GeHfO3 (space group No. 160) by DFT-LDA → computed smallest direct gap 3.551 eV
BeSe (beryllium selenide) (space group No. 129) by AK13 → computed smallest direct gap 4.046 eV; vs experiment: BeSe (zincblende, F-43m): smallest direct gap 5.5 eV (direct gap at zone centre)
B2NP (space group No. 115), uniaxially strained by -1% along [001] by GFN1-xTB (tight binding) → computed smallest direct gap 3.325 eV
Li2Tl2STe3 (space group No. 5), (001) in-plane biaxial strain of +0.5% by GW (G₀W₀@r2SCAN) → computed smallest direct gap 1.527 eV
AlAs (aluminum arsenide) by RS-DDH → computed smallest direct gap 2.800 eV; vs experiment: smallest direct gap 2.9 eV (zinc blende, photoresponse of surface barrier contact)
TiS2 (titanium disulfide) (space group No. 12), fixed ZrS2 cell by HSE06 hybrid DFT → computed smallest direct gap 1.064 eV
SrLaAgSSe2 (space group No. 63) by HSE06 hybrid DFT → computed smallest direct gap 2.750 eV
Ba2Se3 (space group No. 109) by HISS+SOC → computed smallest direct gap 1.998 eV